First-principles data

Compound  Symmetry  Case  Method  Result  measured
fluorite-type CoSi2  -  under an applied pressure of 10 GPa  r2SCAN meta-GGA  lowest optical phonon frequency at Γ (imaginary shown as negative) 372.0 cm-1  -
WNi  R-3m  -  SevenNet-l3i5 (machine-learned potential)  lowest optical phonon frequency at Γ (imaginary shown as negative) 74.11 cm-1  -
Ga4PN3  P-43m  at 5 GPa  SevenNet-l3i5+D3(BJ) (machine-learned potential)  lowest optical phonon frequency at Γ (imaginary shown as negative) 137.4 cm-1  -
tetragonal SrC2  -  -  rSCAN  lowest optical phonon frequency at Γ (imaginary shown as negative) 197.9 cm-1  -
tetragonal Nb4Ir3P8  P-4m2, tetragonal  -  PET-OMat-S (machine-learned potential)  lowest optical phonon frequency at Γ (imaginary shown as negative) -127.7 cm-1  -
rhombohedral SnSi3  R3m, rhombohedral  -  SevenNet-0 (machine-learned potential)  lowest optical phonon frequency at Γ (imaginary shown as negative) 93.21 cm-1  -
B20 CoSi  -  -  DFT-LDA  lowest optical phonon frequency at Γ (imaginary shown as negative) 204.9 cm-1  -
triclinic ScAl5WO12  P1, triclinic  -  SevenNet-l3i5 (machine-learned potential)  lowest optical phonon frequency at Γ (imaginary shown as negative) 148.4 cm-1  -
orthorhombic Nb4AsP3  Pmm2, orthorhombic  -  SevenNet-l3i5 (machine-learned potential)  lowest optical phonon frequency at Γ (imaginary shown as negative) 79.34 cm-1  -
trigonal GeSi3  P3m1, trigonal  under biaxial strain of +2.4% in the (0001) plane  DFT (PBEsol)  lowest optical phonon frequency at Γ (imaginary shown as negative) 78.97 cm-1  -
trigonal WMoAl10  P312, trigonal  -  EAM (force field)  lowest optical phonon frequency at Γ (imaginary shown as negative) 46.40 cm-1  -
monoclinic La2YAlO6  Pm, monoclinic  -  DFT (PBE)  lowest optical phonon frequency at Γ (imaginary shown as negative) 60.01 cm-1  -
cristobalite-like BPO4  -  -  SevenNet-0 (machine-learned potential)  lowest optical phonon frequency at Γ (imaginary shown as negative) 202.5 cm-1  -
BaSrRuPbO6  I-4  -  MACE-MPA-0 (machine-learned potential)  lowest optical phonon frequency at Γ (imaginary shown as negative) -98.14 cm-1  -
rhombohedral RbBe2BO3F2  R32, rhombohedral  -  DFT (PBEsol)  lowest optical phonon frequency at Γ (imaginary shown as negative) 72.64 cm-1; one-third of the trace of the high-frequency dielectric tensor 2.250; directionally averaged long-wavelength refractive index 1.500; linear birefringence (e-ray index minus o-ray index) -0.081  size of the birefringence = 0.08 (single crystal, at 200 nm)
cubic SrTiO3  Pm-3m, cubic  under biaxial strain of +1.5% in the (001) plane  DFT (PBE)  lowest optical phonon frequency at Γ (imaginary shown as negative) -206.6 cm-1; one-third of the trace of the high-frequency dielectric tensor 6.402  unstrained SrTiO3 (cubic perovskite, Pm-3m): electronic permittivity = 5.1 (single crystal, ellipsometry)
tetragonal CdZnTe2  P-4m2, tetragonal  -  r2SCAN meta-GGA  lowest optical phonon frequency at Γ (imaginary shown as negative) 44.84 cm-1  -
monoclinic Si2GeSn  Pm, monoclinic  under biaxial strain of +4.5% in the (010) plane  r2SCAN meta-GGA  lowest optical phonon frequency at Γ (imaginary shown as negative) 55.64 cm-1  -
W2MoSi6  C222  -1% uniaxial strain along [001]  MACE-MPA-0 (machine-learned potential)  lowest optical phonon frequency at Γ (imaginary shown as negative) 127.0 cm-1  -
MoCoSi  F-43m  -  SevenNet-0 (machine-learned potential)  lowest optical phonon frequency at Γ (imaginary shown as negative) 140.3 cm-1  -
cubic SrB6  Pm-3m, cubic  -1.6% uniaxial deformation along [110]  vdW-DF-C09  lowest optical phonon frequency at Γ (imaginary shown as negative) 162.7 cm-1  -
HfZrS4  -  sheet  MACE-MPA-0 (machine-learned potential)  lowest optical phonon frequency at Γ (imaginary shown as negative) 49.24 cm-1  -
cubic NaCsGeF6  F-43m, cubic  -  DFT (PBEsol)  lowest optical phonon frequency at Γ (imaginary shown as negative) 97.69 cm-1  -
rhombohedral PbSnS2  R-3m, rhombohedral  -  DFT (PBEsol)  lowest optical phonon frequency at Γ (imaginary shown as negative) 47.44 cm-1  -
monoclinic TiGe2O6  C2, monoclinic  fixed TiSi2O6 cell  DFT (PBEsol)  lowest optical phonon frequency at Γ (imaginary shown as negative) 94.89 cm-1; one-third of the trace of the high-frequency dielectric tensor 3.324; directionally averaged long-wavelength refractive index 1.823  -
monoclinic Pt3NiSi4  Pm, monoclinic  -  MACE-MPA-0 (machine-learned potential)  lowest optical phonon frequency at Γ (imaginary shown as negative) 47.24 cm-1  -
ZnIn4GeN6  Cm  -  SevenNet-0 (machine-learned potential)  lowest optical phonon frequency at Γ (imaginary shown as negative) 89.24 cm-1  -
hexagonal Ba2AgAuBi2  P-6m2, hexagonal  -  r2SCAN meta-GGA  lowest optical phonon frequency at Γ (imaginary shown as negative) 37.43 cm-1  -
tetragonal Hg5Se4Te  I-4m2, tetragonal  +2% uniaxial deformation along [001]  MACE-MPA-0 (machine-learned potential)  lowest optical phonon frequency at Γ (imaginary shown as negative) 19.78 cm-1  -
hcp Sc  -  -  r2SCAN meta-GGA  lowest optical phonon frequency at Γ (imaginary shown as negative) 128.6 cm-1  -
monoclinic TiSi2O6  C2, monoclinic  under biaxial strain of -0.75% in the (001) plane  PET-MAD-S 1.6 (machine-learned potential)  lowest optical phonon frequency at Γ (imaginary shown as negative) 65.89 cm-1  -
tetragonal Zr2N2O  I4/mmm, tetragonal  -  DFT (PBEsol)  lowest optical phonon frequency at Γ (imaginary shown as negative) 164.3 cm-1; one-third of the trace of the high-frequency dielectric tensor 5.908; directionally averaged long-wavelength refractive index 2.431  -